DFT results

* hexagonal Cd2Lu (P6/mmm): DFT-PBEsol (remark: not checked against measurements; the phonons aren't converged; the lattice has imaginary phonons at 295 K in one or more functionals) electron-phonon coupling strength λ 0.427, transport electron-phonon coupling constant λtr along a 0.417, transport EPC constant λtr (c axis) 0.608, logarithmically averaged phonon energy ħω_log 8.41 meV
* orthorhombic AgCa (Cmcm): r2SCAN with spin–orbit coupling (remark: not checked against measurements) electron-phonon coupling strength λ 0.287, transport electron-phonon coupling constant λtr along a 0.276, transport e-ph coupling strength in the b direction, λtr,b 0.272, transport EPC constant λtr (c axis) 0.257, logarithmically averaged phonon energy ħω_log 9.11 meV
* rock-salt yttrium monosulphide (Fm-3m): RPBE (remark: not checked against measurements) electron-phonon coupling strength λ 0.815, transport e-ph coupling strength λtr 1.18, logarithmically averaged phonon energy ħω_log 12.8 meV
* SrCu2Si2 (I4/mmm): r2SCAN with spin–orbit coupling (remark: not checked against measurements) electron-phonon coupling strength λ 0.298, transport electron-phonon coupling constant λtr along a 0.319, transport EPC constant λtr (c axis) 0.302, logarithmically averaged phonon energy ħω_log 20.3 meV
* B19 AuCd (Pmma): r2SCAN with spin–orbit coupling (remark: not checked against measurements) electron-phonon coupling strength λ 0.575, transport electron-phonon coupling constant λtr along a 0.584, transport e-ph coupling strength in the b direction, λtr,b 0.694, transport EPC constant λtr (c axis) 0.632, logarithmically averaged phonon energy ħω_log 5.15 meV
* tetragonal indium metal (In) (I4/mmm): RPBE (remark: not checked against measurements) electron-phonon coupling strength λ 1.11, transport electron-phonon coupling constant λtr along a 0.885, transport EPC constant λtr (c axis) 0.895, logarithmically averaged phonon energy ħω_log 4.91 meV [experimental value: electron–phonon coupling constant = 0.85 (point-contact (transport-like) lambda, free-electron model, point-contact spectroscopy)]
* tetragonal Co2YB2 (I4/mmm): DFT-r2SCAN (remark: not checked against measurements) electron-phonon coupling strength λ 0.230, transport electron-phonon coupling constant λtr along a 0.230, transport EPC constant λtr (c axis) 0.257, logarithmically averaged phonon energy ħω_log 32.4 meV
* CrB-type niobium monoboride: RPBE (remark: not checked against measurements) electron-phonon coupling strength λ 0.240, transport electron-phonon coupling constant λtr along a 0.234, transport e-ph coupling strength in the b direction, λtr,b 0.242, transport EPC constant λtr (c axis) 0.235, logarithmically averaged phonon energy ħω_log 33.8 meV
* auricupride (AuCu3): DFT-PBEsol (remark: not checked against measurements) electron-phonon coupling strength λ 0.139, transport e-ph coupling strength λtr 0.147, logarithmically averaged phonon energy ħω_log 14.0 meV [experimental value: electron–phonon coupling constant = 0.13 (ordered, 4.2 K, ordered (annealed) alloy, point-contact lambda derived from spectra, point-contact spectroscopy)]
* TiNiSi-type RuScSi: DFT-r2SCAN (remark: not checked against measurements) electron-phonon coupling strength λ 0.668, transport electron-phonon coupling constant λtr along a 0.677, transport e-ph coupling strength in the b direction, λtr,b 0.698, transport EPC constant λtr (c axis) 0.694, logarithmically averaged phonon energy ħω_log 19.1 meV
* cubic columbium carbide: r2SCAN with spin–orbit coupling (remark: not checked against measurements) electron-phonon coupling strength λ 1.05, transport e-ph coupling strength λtr 1.45, logarithmically averaged phonon energy ħω_log 23.8 meV [experimental value: electron–phonon coupling constant = 0.6 (rock salt, powder, by McMillan's formula, specific heat and Tc with McMillan formula)]
* orthorhombic lutetium monosilicide (LuSi) (Cmcm): DFT-r2SCAN (remark: not checked against measurements) electron-phonon coupling strength λ 0.272, transport electron-phonon coupling constant λtr along a 0.288, transport e-ph coupling strength in the b direction, λtr,b 0.277, transport EPC constant λtr (c axis) 0.329, logarithmically averaged phonon energy ħω_log 19.6 meV